Simulation summary

DFT-HSE06 predicts that MgCdTe2 (space group I-42d) has a calculated band gap of 2.38 eV.
PBE0 gives Rb2TeO3 (space group C2/m) a calculated band gap of 5.58 eV.
DFT-HSE06 predicts that cubic ordered Ga0.75Al0.25P (space group P-43m, cubic) has a calculated band gap of 2.30 eV.
DFT-HSE06 gives rhombohedral Ba2O (space group R-3m, rhombohedral) (without spin polarization) a calculated band gap of 0.00 eV.
DFT-HSE06 gives Ag2ZnSiTe3S (space group Cm) a calculated band gap of 0.97 eV.
DFT-r2SCAN predicts that SrCaFeO3Cl (space group P4/nmm) has a calculated band gap of 2.03 eV.
TASK predicts that tetragonal Zn2SnS4 (space group I-42m, tetragonal) has a calculated band gap of 2.87 eV.
DD-r2SCANH with spin-orbit coupling predicts that irarsite (IrAsS) (space group P213, cubic) has a calculated band gap of 2.20 eV.
DFT-PBEsol gives tetragonal Sr5Ge2Bi (space group I4/mcm, tetragonal) a calculated band gap of 0.00 eV.
TASK gives orthorhombic MgAl2GeN4 (space group Pmn21, orthorhombic) a calculated band gap of 5.01 eV.
GW (G0W0 from r2SCAN) predicts that tetragonal BeAl2SiN4 (space group I-42m, tetragonal) has a calculated band gap of 5.51 eV.
an optimally tuned hybrid with spin-orbit coupling predicts that CsReO4 (space group I41/a) has a calculated band gap of 7.56 eV.
DFT-HSE06 gives monoclinic CuHg2InSe4 (space group Cm, monoclinic) a calculated band gap of 0.24 eV.
DFT-r2SCAN predicts that Zn2Ge2AsP3 (space group C2) has a calculated band gap of 1.34 eV.
Experiment gives MgSiAs2 (I-42d) an optical gap of 1.83 eV (at an unstated temperature). evGW0 gives chalcopyrite MgSiAs2 a calculated band gap of 2.17 eV.
r2SCAN+U gives AlMoO3 (space group P21/m) a calculated band gap of 3.44 eV.
DFT-HSE06 gives monoclinic Sr2LaSbO6 (space group P21/c, monoclinic) a calculated band gap of 5.59 eV.
DFT-HSE06 predicts that orthorhombic Hf3PdC (space group Cmcm, orthorhombic) has a calculated band gap of 0.00 eV.
DD-r2SCANH with spin-orbit coupling gives perovskite CaZrS3 (space group Pnma) a calculated band gap of 2.17 eV.
DFT-HSE06 predicts that orthorhombic CsPO2F2 (space group Pnma, orthorhombic) has a calculated band gap of 7.26 eV.
Measurements on Ga4SnSe7 (Pc) find a band gap of 2.55 eV (monoclinic, single crystal). G0W0 with spin-orbit coupling predicts that monoclinic Ga4SnSe7 (space group Pc, monoclinic) has a calculated band gap of 2.97 eV.
DFT-HSE06 predicts that hexagonal LuZn3N3 (space group P63/mmc, hexagonal) has a calculated band gap of 1.68 eV.
DFT-HSE06 predicts that triclinic Cs2Li2TiO4 (space group P-1, triclinic) has a calculated band gap of 5.58 eV.
r2SCANh predicts that trigonal Li2Ti4O9 (space group P-3c1, trigonal) has a calculated band gap of 4.36 eV.
Experimentally, HfSiO4 (amorphous) has a band gap of 6.0 eV. r2SCANh predicts that HfSiO4 (space group I41/amd) has a calculated band gap of 6.98 eV.
DFT-r2SCAN predicts that Y2HfN3 (space group Immm) has a calculated band gap of 0.00 eV.
DFT-HSE06 predicts that rhombohedral CaPbTe2 (space group R-3m, rhombohedral) has a calculated band gap of 2.03 eV.
As measured, Co2O3 (phase not stated) has a band gap of 1.8 eV (approximate value). DD-r2SCANH predicts that Co2O3 (space group Pbcn) has a calculated band gap of 2.41 eV.
DFT-HSE06 gives LiTa3O8 (space group P21/c) a calculated band gap of 5.26 eV.
DFT-r2SCAN predicts that orthorhombic Ba4Ti3O10 (space group Fmm2, orthorhombic) has a calculated band gap of 2.73 eV.
r2SCAN0 predicts that monoclinic Zn2HfO4 (space group C2/m, monoclinic) has a calculated band gap of 5.66 eV.
DFT-HSE06 gives monoclinic K2WO4 (space group C2/m, monoclinic) a calculated band gap of 6.20 eV.